First-principles data

## antifluorite Mg2Si
PBE results
mean atomic volume: 21.5 Å³/atom
observed: volume 21.34 Å³/atom (diffraction)

## D023 ZrAl3 in I4/mmm
PBE results
mean atomic volume: 17.5 Å³/atom
observed: volume 17.26 Å³/atom (diffraction)

## monoclinic SrAl2O4
r2SCAN+D4 results
a: 5.153 angstrom
b-axis lattice constant: 8.782 angstrom
c: 8.412 angstrom
lattice parameter β: 93.50 °
observed: a = 8.444, b = 8.822, c = 5.16 Å (298 K, powder diffraction, on the paper's own axes)

## C15 YFe2
vdW-DF-cx results
formation energy from the elements: -0.09 eV atom⁻¹

## rock-salt EuSe
BEEF-vdW results
magnetic moment per atom: 3.50 μB per atom
observed: saturation moment per atom 3.38 μB

## chalcopyrite ZnSnAs2
BEEF-vdW results
formation energy from the elements: -0.19 eV atom⁻¹
observed: formation enthalpy -58.6 kJ/mol

## rock-salt ThN in Fm-3m
MACE-MPA-0 (a learned potential that was trained on PBE), at its own relaxed structure and not DFT's results
mean atomic volume: 17.4 Å³/atom
observed: volume 17.01 Å³/atom (diffraction)

## B1 NaCl, with r2SCAN cell and atomic positions
DD-RSH-CAM results
calculated electronic band gap: 9.03 eV
observed: band gap 9.0 eV

## pyrite-type MnSe2, with r2SCAN cell and atomic positions
r2SCAN with its own U and V results
calculated electronic band gap: 1.37 eV

## cotunnite-type PbBr2 in Pnma
r2SCAN results
mean atomic volume: 31.5 Å³/atom
observed: volume 30.32 Å³/atom (diffraction)

## α-NaVO3 in C2/c
SCAN results
formation energy from the elements: -2.54 eV atom⁻¹
observed: formation enthalpy -2.3751 eV/atom (298 K)

## orthorhombic Ba2HgS5 in Pnma
BLYP results
calculated electronic band gap: 1.55 eV

## hexagonal BaMnO3 in P6_3mc
PBE results
remark: the highest of several in any direction
longitudinal-optical (LO) phonon frequency at the Brillouin zone center: 653 1/cm

## cubic NiO
LDA results
TO phonon frequency at Γ: 371 1/cm
observed: zone-centre TO phonon 390 cm⁻¹ (rock-salt, far-IR reflectance)

## fluorite-type AuGa2
OFR2 results
c33: 115 GPa
c44: 23.5 GPa
c66: 23.5 GPa

## rhombohedral CsGeCl3 in R3m
AM05 results
a: 7.731 angstrom
c: 9.618 angstrom

## perovskite KCoF3 in Pm-3m
PBEsol+U, on the crystal relaxed again in that results
remark: the highest of several
longitudinal-optical (LO) phonon frequency at the Brillouin zone center: 513 1/cm

## monoclinic AuTeI in P2_1/c
SCAN results
calculated minimum direct energy gap: 1.21 eV
observed: optical gap 0.9 eV (approximate value, spectral reflectance)

## orthorhombic Ca2CuO3 in Immm
LAK results
spin moment of copper: 0.56 μ_B
observed: ordered moment 0.09 μB (quasi one-dimensional corner-sharing Cu-O chain structure, single crystal, for Cu, zero-field muon spin relaxation)

## wurtzite CuH
PBEsol results
a: 2.816 angstrom
c: 4.484 angstrom
observed: a = 2.899, c = 4.623 Å (wurtzite)

## Bi12GeO20 in I23
PBE+D3 results
G_iso: 33.5 GPa
polycrystalline Young's modulus E: 84.7 GPa
isotropic Poisson's ratio: 0.262
c11: 122 GPa
c12: 27.6 GPa
c13: 27.6 GPa
observed: shear modulus 32 GPa, Young's modulus 82 GPa, Poisson's ratio 0.28, C11 126 GPa, C12 30.5 GPa (single crystal, 300 K)

## scacchite (MnCl2)
revTPSS results
mean atomic volume: 28.8 Å³/atom

## villiaumite (NaF)
PBE results
formation energy from the elements: -2.71 eV atom⁻¹
observed: formation enthalpy -136 kcal/mol, or -2.949 eV/atom (from solid metal and gaseous halogen)

## Mn5Si3-type Zr5Si3
vdW-DF2 results
formation energy from the elements: -0.60 eV atom⁻¹
observed: formation enthalpy -146.7 kcal/mol (298 K)

## triclinic KAg2SbS3 in P-1, with r2SCAN cell and atomic positions
r2SCANh results
calculated minimum direct energy gap: 2.60 eV

## hexagonal close-packed Zr
B3LYP results
bulk modulus K: 96 GPa
observed: bulk modulus 94.9 GPa (298 K)

## orthorhombic CsYZnSe3 in Cmcm
r2SCAN results
formation energy from the elements: -1.67 eV atom⁻¹

## orthorhombic SmAlO3 in Pnma
revPBE+D3 results
a: 5.306 angstrom
b-axis lattice constant: 7.486 angstrom
c: 5.290 angstrom
observed: a = 5.29, b = 7.474, c = 5.291 Å (diffraction, on the paper's own axes)

## Na2MnGe2Se6 in I4/mcm
r2SCAN+D3 results
remark: D3 may have made this false
a: 7.729 angstrom
c: 18.960 angstrom
observed: a = 7.772, c = 19.077 Å (153 K, diffraction)

## manganosite (MnO), geometry optimized at the r²SCAN+U level
HSE06 results
calculated electronic band gap: 2.90 eV
observed: band gap 3.6 eV

## tetragonal NdB4 in P4/mbm
r2SCAN+D4 results
a: 7.219 angstrom
c: 4.107 angstrom
observed: a = 7.219, c = 4.102 Å (tetragonal)

## Ta2AlC MAX phase in P6_3/mmc
rev-vdW-DF2 results
remark: without LO-TO splitting
highest-frequency Γ mode without LO–TO splitting: 666 1/cm